Calculated properties

[the learned potential PET-MAD, at its own relaxed structure and not DFT's] AcPd2Zn2 [I4/mmm, tetragonal]: mean atomic volume of the MLFF-optimized structure = 20.32 A^3/atom, ML-potential energy of formation for structures optimised with the same potential = -0.650 eV per atom, ΔE_MLIP vs. competing phases (all phases MLIP-relaxed) = 22 meV per atom
[r2SCAN+rVV10] TlPb2BrCl6 [P21/c, monoclinic]: total magnetic moment per atom = 0.0 μB per atom
[DFT (PBE)] CsCl-type CoBe, spin-restricted: ρ = 6.49 g/cc, E_coh per atom = 4.67 eV per atom, DOS at the Fermi level = 1.27 per eV per atom; vs measured: CoBe (Pm-3m): density = 6.307 g/cm³ (X-ray density)
[r2SCAN meta-GGA] Na2SnF6 [P-31m, trigonal]: total magnetic moment per atom = 0.0 μB per atom
[r2SCAN+U] Ba5Ni3Ti2O15 [P-3m1, trigonal]: total magnetic moment per atom = 0.0 μB per atom
[r2SCAN+rVV10] Pb2ZnTeO6 [Fm-3m]: calculated energy gap = 2.1 eV
[r2SCAN+rVV10] BiCuTe2 [P3m1, trigonal], (10-12) surface plane: surface energy per unit area = 0.4 J/m^2
[r2SCAN+rVV10] B2 FeRh [Pm-3m, cubic], face: (1 0 0): surface energy weighted by Wulff facet area fractions = 2.53 J/m^2, flatness of the Wulff construction = 1, elongation of the Wulff shape = 1, sphericity of the equilibrium crystal shape = 0.96, E_f of a 5 nm nanoparticle = 0.038 eV per atom, area fraction of {100} facets in the Wulff shape = 1 %
[G0W0@r2SCAN] BPSe2S2 [P1]: smallest vertical quasi-particle gap at the G₀W₀ level with an r²SCAN reference = 3.29 eV, G₀W₀/r²SCAN gap difference Eg(direct) − Eg(fundamental) = 0.30 eV
[DFT (PBE)] CuAl4Sb3Te2 [C2, monoclinic]: ρ = 4.47 g/cc, decomposition energy (negative if stable) = 48 meV per atom, E_coh per atom = 3.23 eV per atom
[r2SCAN+rVV10] SrBNCl2 [P3m1]: average volume per atom = 22 A^3/atom
[r2SCAN meta-GGA] LaNiGe [P4/nmm, tetragonal]: ρ = 7.14 g/cc, decomposition energy (negative if stable) = 51 meV per atom, E_coh per atom = 4.87 eV per atom, DOS at the Fermi level = 0.76 per eV per atom
[r2SCAN meta-GGA] Pr2Ir6B4H [Amm2, orthorhombic], spin-restricted: ρ = 14.54 g/cc, DOS at the Fermi level = 0.355 per eV per atom
[r2SCAN meta-GGA] gurimite (Ba3V2O8): calculated smallest direct band-gap energy Eg,dir = 4.35 eV; vs measured: band gap = 3.8 eV (powder, diffuse reflectance)
[r2SCAN meta-GGA] Ta2N [P-31m, trigonal], (11-22) surface plane: surface energy per unit area = 3.0 J/m^2
[r2SCAN+rVV10] cotunnite-type PbBr2 [Pnma, orthorhombic]: ρ = 6.73 g/cc, decomposition energy (negative if stable) = -393 meV per atom, E_coh per atom = 3.08 eV per atom; vs measured: density = 6.66 g/cm³ (given as specific gravity), cohesive energy = 166.3 kcal/mol
[DFT (PBE)] Au film grown at 330 K and 0.05 ML/s on the Pd(100) substrate strained by +2%: energy barrier for adatom migration on a terrace = 0.633 eV, barrier for diffusion down a step = 0.529 eV
[r2SCAN meta-GGA] Mn3Al5 [I4/mmm, tetragonal]: total magnetic moment per atom = 0.3 μB per atom
[r2SCAN meta-GGA] NpNi2BN [Cmcm, orthorhombic] (remark: the magnetic order is undecided): maximum magnetic moment on an individual atom = 2.87 Bohr magnetons, μ0M = 0.75 T, magnitude of the spin polarisation of the Fermi-level density of states = 44 %, energy of the lowest non-ferromagnetic order relative to the ferromagnetic state = 3 meV per magnetic atom
[r2SCAN meta-GGA] UIr3B4 [P63/m, hexagonal]: calculated energy gap = 0.0 eV
[r2SCAN meta-GGA] behierite (TaBO4): calculated energy gap = 4.0 eV
[VASP (PBEsol)] Σ5(310) symmetric tilt grain boundary of Pd doped with B: boundary energy σGB = 0.803 J/m^2, embrittlement potency = -0.296 eV per solute, ΔE_seg of the most weakly bound solute = -0.417 eV, GB expansion δz = 0.598 Å
[r2SCAN meta-GGA] B2 YIn, (110) surface plane: WF = 3.7 eV
[r2SCAN+rVV10] ZrTeSe [C2/m, monoclinic]: ρ = 4.76 g/cc, E_coh per atom = 4.96 eV per atom